Simulation summary

Calculations on Ti<sub>2</sub>SiO<sub>6</sub> (space group C2, #5) with SevenNet-0 (machine-learned potential) yield a volume of 18 Å³/atom. With SevenNet-l3i5 (machine-learned potential), we obtain for NbMo (space group Cmmm) a volume of 17 Å³/atom. Calculations on LuAuGe (space group P6<sub>3</sub>mc, #186) with PET-OMat-S (machine-learned potential) yield a volume of 20 Å³/atom. When it is measured, the volume is 19.68 Å³/atom (diffraction). Calculations on AlB<sub>3</sub>P<sub>4</sub> (space group P-43m, #215) with LDA yield a volume of 13 Å³/atom. With PBE, we obtain for InGa7Al2As10 (space group Pm) a volume of 24 Å³/atom. Calculations on FeMoSi2 (space group P21) with PBEsol yield a volume of 13 Å³/atom. Calculations on alpha-quartz SiO2 (space group P3221) with LDA yield a volume of 12 Å³/atom. In experiments on it, the volume is 12.54 Å³/atom (diffraction). Calculations on HgSiCSe (space group R3m, #160) with PBE+D3(BJ) yield a volume of 20 Å³/atom. With LDA, we obtain for ordered Sn<sub>0.5</sub>Si<sub>0.5</sub>Ge<sub>2</sub>N<sub>4</sub> (space group C2/m, #12) a volume of 10 Å³/atom. Calculations on SrMg<sub>3</sub>Se<sub>4</sub> (space group Pm-3m, #221) with PET-OMAD-S (machine-learned potential) yield a volume of 23 Å³/atom. Calculations on wurtzite gallium(III) arsenide (space group P6<sub>3</sub>mc, #186) with Tersoff (force field) yield a volume of 23 Å³/atom. Experimentally, GaAs (F-43m) has a volume of 22.59 Å³/atom (diffraction). With PBE+D3(BJ), we obtain for HfSeS (space group C2/m, #12) a volume of 23 Å³/atom. With PET-OMAD-S+D3(BJ) (machine-learned potential), we obtain for Li<sub>4</sub>InVO<sub>6</sub> (space group Cm, #8) a volume of 11 Å³/atom. Calculations on CaPb<sub>3</sub> (space group Pm-3m, #221) with PBEsol yield a volume of 29 Å³/atom. As measured, it has a volume of 29.25 Å³/atom (diffraction). With PET-OMat-S (machine-learned potential), we obtain for MoTi<sub>3</sub>S<sub>8</sub> (space group Cmmm, #65) a volume of 20 Å³/atom. With PBEsol, we obtain for ordered CaGe<sub>0.5</sub>Sn<sub>1.5</sub>O<sub>3</sub> (space group Cm, #8) a volume of 17 Å³/atom. Calculations on ordered ZnSe<sub>0.25</sub>S<sub>0.75</sub> (space group P-43m, #215) with rSCAN yield a volume of 20 Å³/atom. Calculations on Ta6In5 (space group P63/mmc) with SevenNet-0 (machine-learned potential) yield a volume of 21 Å³/atom. Calculations on Ti<sub>4</sub>TaNb<sub>2</sub>Al<sub>9</sub> (space group Pmmm, #47) with PBE yield a volume of 16 Å³/atom. With PBEsol, we obtain for ordered Si<sub>0.5</sub>Ge<sub>0.5</sub>O<sub>2</sub> (space group C222<sub>1</sub>, #20) a volume of 15 Å³/atom. With MACE-MPA-0 (machine-learned potential), we obtain for zincblende gadolinium(II) oxide (remark: not the ground state) a volume of 19 Å³/atom. Calculations on ScSbSe<sub>2</sub>Te (space group R3m, #160) with PBE+D3(BJ) yield a volume of 26 Å³/atom. Calculations on palladium (space group Fm-3m, #225) with PBE yield a volume of 15 Å³/atom. As measured, Pd (Fm-3m) has a volume of 14.71 Å³/atom (diffraction). Calculations on hcp Co (space group P63/mmc) with MEAM (force field) yield a volume of 11 Å³/atom. Measurements on it find a volume of 11.07 Å³/atom (diffraction). Calculations on cadmium(II) chloride (space group R-3m, #166) with PBE+D3 yield a volume of 26 Å³/atom. When CdCl2 (R-3m) is measured, the volume is 24.94 Å³/atom (diffraction). With r2SCAN, we obtain for zincblende cuprous bromide a volume of 23 Å³/atom. In the lab, it shows a volume of 23.09 Å³/atom (diffraction). With MACE-MPA-0 (machine-learned potential), we obtain for ordered Mg<sub>0.75</sub>Zn<sub>0.25</sub>O (space group P4/mmm, #123) a volume of 10 Å³/atom. With MACE-MPA-0 (machine-learned potential), we obtain for FeCo<sub>2</sub> (space group Cmcm, #63) a volume of 11 Å³/atom. With PBE+D3, we obtain for Bi<sub>3</sub>SbS<sub>3</sub>Te<sub>3</sub> (space group Cm, #8) a volume of 30 Å³/atom. With LDA, we obtain for MoAsBr (space group R3m, #160) a volume of 19 Å³/atom. Calculations on ordered Hg<sub>0.25</sub>Zn<sub>0.75</sub>Te<sub>0.5</sub>Se<sub>0.5</sub> (space group Cm, #8) with PBEsol yield a volume of 27 Å³/atom. With PBE+D3(BJ), we obtain for Sb<sub>3</sub>AsP<sub>4</sub> (space group P1, #1) a volume of 22 Å³/atom.